compound  space group  case  method  remark  result  measured
BaP2HfO6  R-3  -  LC-ωPBE  -  mean atomic volume 14.8 Å3/atom  -
Co6Ti4ScMg  I4/mmm  -  MS0  -  DOS within ~0.4 eV of EF 0.394 states/eV per atom; DOS spin polarization near EF 52.76 %; largest local magnetic moment (spin contribution) 1.183 Bohr magnetons  -
GaCoMoC  P-3m1  -  AM05  -  DOS within ~0.2 eV of EF 0.428 states/eV per atom  -
Zr6CrSb2  P-62m  -  HSE06  -  computed band gap Eg 0.00 eV  -
GaMn2Ta  Fm-3m  -  MACE-MPA-0 (machine-learned potential)  -  formation enthalpy -0.24 eV per atom  -
Li4SnSiS6  P1  +3% uniaxial strain along [100]  r²SCAN  -  onset of the high-absorption region (α ≥ 10/μm) 3.110 eV; R at 589 nm 15.87 %; real refractive index (589 nm) 2.324; k at 589 nm 0.000; real refractive index (193 nm) 2.395; k at 193 nm 1.198  -
CSi7  P-4m2  [110] axis strained uniaxially by -1.5%  r²SCAN  -  DOS within ~0.2 eV of EF 0.026 states/eV per atom; strain-induced change in total energy 1.937 meV/atom; tension-positive uniaxial stress -2.330 GPa  -
Ga8P4As3Sb  P3m1  -  MACE-MPA-0 (machine-learned potential)  -  lowest optical-branch frequency at the BZ center (negative for an imaginary mode) 29.93 cm^-1  -
ScY2LaP4  Imma  -  SOGGA11  -  mean atomic volume 23.3 Å3/atom  -
diindium tritelluride  Cmc2_1  +1% (001) biaxial strain  PET-MAD-S 1.6+D3(BJ) (machine-learned potential)  -  mean atomic volume 34.1 Å3/atom  unstrained In2Te3 (F-43m): volume = 35.18 Å³/atom (diffraction)
Co2Ta  Fd-3m  P = 6 GPa  rev-vdW-DF2  -  DOS within ~0.2 eV of EF 1.483 states/eV per atom; DOS spin polarization near EF -4.44 %; largest local magnetic moment (spin contribution) 0.105 Bohr magnetons  -
ZrPb5BaO8  Immm  -  AM05  doubtful: it includes the strain energy of another functional's geometry  formation enthalpy -1.70 eV per atom  -
PdS2Br6  P-1  keeping the PdSe2Br6 lattice  HSE06+D3  -  computed lowest direct bandgap 2.650 eV; G_VRH 2.33 GPa; polycrystalline Young's modulus (Hill) 5.74 GPa; Poisson's ratio (Hill) 0.233  -
InIr2Y  P6_3/mmc  [1-100] axis strained uniaxially by +1.5%  PBEsol  doubtful: the average over energy may be far from the value at the Fermi level itself, and can even change the other way  DOS within ~0.2 eV of EF 1.119 states/eV per atom  -
Sc2HfLa6  C2/m  C2/m atomic arrangement with 67% mixed pairs  r²SCAN-L  doubtful: it includes the strain energy of another functional's geometry  E − E(Immm ordering) 1.263 meV/atom  -
Ba2FeNbO6  P4/mmm  P4/mmm order with 67% unlike pairs  HSE06  -  largest local magnetic moment (spin contribution) 4.237 Bohr magnetons  -
Zn2LuSbO6  R3  -  optB88-vdW  -  mean atomic volume 12.1 Å3/atom  -
C7H4Br2O  P2_1/m  +3% (010) biaxial strain  HSE06+D3  -  computed band gap Eg 2.92 eV  -
HfBaSe3  I4/mcm  -  MS-PBEl  -  computed band gap Eg 1.10 eV  -
Ti3ZrGe2  Fmm2  -  LDA  -  DOS within ~0.2 eV of EF 0.615 states/eV per atom  -
C3H9ISn  P2_1/m  P = 1.5 GPa  r²SCAN+D3(BJ)  -  lattice constant a 6.295 Å; b-axis length 7.796 Å; c 6.626 Å; ρ 2.972 g cm⁻³; ⟨dNN⟩ 1.284 Å; minimum distance from I to its nearest neighbors 2.804 Å  -
Li2BeSnSe4  I-4  at 0.5 GPa  rev-vdW-DF2  -  computed lowest direct bandgap 1.745 eV  -
TiSi3O8  P2/m  -  PBEsol  -  hole conductivity effective mass (directional harmonic mean) 1.562 mₑ  -
Mo2Co4AlTa  P-4m2  -  PBEsol  -  formation enthalpy 0.02 eV per atom  -
Ba2SH2  I4/mmm  -  LAK  -  median optical excitation energy 6.565 eV  -
Ti5HfGe4  P4/m  -  SCAN  doubtful: it includes the strain energy of another functional's geometry  formation enthalpy -0.73 eV per atom  -
TiHf3Te8  -  2D sheet  LDA  -  E_vac − EF 5.06 eV  -
IrCo4Al2  R3m  -  MACE-MPA-0 (machine-learned potential)  -  bulk modulus B 180 GPa  -
PbMg2Cl6  P-31m  -  PBEsol  -  lowest optical-branch frequency at the BZ center (negative for an imaginary mode) 46.70 cm^-1  -
AuPt4CrP  P4/mmm  -  HSE06  without LO-TO splitting  highest-frequency Γ mode without LO–TO splitting 349 cm^-1  -
PbGe3Se6  Pm  +6.75% shear strain between [100] and [010]  HSE06  -  DOS within ~0.2 eV of EF 0.213 states/eV per atom  -
half-Heusler PdErSb  -  -  MS-B86bl  -  DOS within ~0.2 eV of EF 2.591 states/eV per atom; average Fermi velocity 0.477 10⁵ m/s; DOS spin polarization near EF -94.74 %; largest local magnetic moment (spin contribution) 2.752 Bohr magnetons  -